Simulation summary

## tetragonal InTe, under uniaxial strain of +2.4% in the [001] direction
DFT-HSE06 results
theoretical Eg: 0.3 eV
measured: unstrained InTe (tetragonal TlSe-type, I4/mcm): band gap 0.4 eV (77 K, scanning tunnelling spectroscopy)

## In₃Pt₂Co (P-3m1, no. 164)
PET-OMat-S (machine-learned potential) results
remark: doubtful: the cell is unstable against strain in DFT
elastic stiffness c44: 13.36 GPa
Poisson's ratio (Hill): 0.440
vL (polycrystal): 3.236 km/s
polycrystalline transverse sound velocity: 1.056 km/s
elastic Debye temperature θD: 137.4 K

## WNa₄O₅ (I4, no. 79)
DFT-HSE06 results
theoretical direct band gap: 5.272 eV

## NiPdFe (Amm2, no. 38)
AM05 results
total magnetic moment per atom: 1.3 μ_B/atom

## GeSi3C3Sn (P3m1), -2% uniaxial strain along [0001]
DFT-r2SCAN results
electronic DOS in a window of about ±0.4 eV centered on the Fermi energy: 0.102 states/eV per atom
applied uniaxial stress (σ > 0 for tension): -7.164 GPa

## 2H-TaTe2 (P63/mmc)
r2SCAN+D3(BJ) results
electronic DOS in a window of about ±0.2 eV centered on the Fermi energy: 0.889 states/eV per atom

## C10H10I2CdN6O2 (P-1)
DFT (LDA) results
remark: doubtful
average electron effective mass: 4.27 m_0

## Ce2Pt4ZnSn3 (P-4m2)
DFT-PBEsol results
largest local magnetic moment (spin contribution): 0.684 μB
electronic DOS in a window of about ±0.2 eV centered on the Fermi energy: 2.261 states/eV per atom
spin polarisation near the Fermi level: 68.43 %

## Cd₂MgTe₃ (C2, no. 5), under +1.5% shear between [100] and [010]
DFT-PBEsol results
average electron effective mass: 0.07 m_0

## Na₃TeF (Pm-3m, no. 221), (001) plane strained biaxially by +1.5%, remaining dimensions unchanged
DFT-HSE06 results
average electron effective mass: 0.25 m_0

## Ag₃Co₂Sc₃ (P-62m, no. 189)
DFT-r2SCAN results
electronic DOS in a window of about ±0.2 eV centered on the Fermi energy: 0.601 states/eV per atom
Hill-averaged shear modulus GH: 38.43 GPa
E_Hill: 102.5 GPa
elastic stiffness c11: 166.7 GPa
elastic stiffness c12: 81.81 GPa
elastic stiffness c13: 79.17 GPa

## In₄PSb₃ (I-42m, no. 121)
SOGGA results
remark: without LO-TO splitting
maximum zone-center phonon frequency (no LO-TO splitting): 298 cm^-1